With LAK, we obtain for NbPt3 (space group P21/m) a volume of 16.2 Å³ per atom. Experiment gives it a volume of 15.35 Å³/atom (diffraction). Calculations on D03 Fe3Ga with BLYP yield a volume of 12.5 Å³ per atom. As measured, Fe3Ga (Pm-3m) has a volume of 12.45 Å³/atom (diffraction).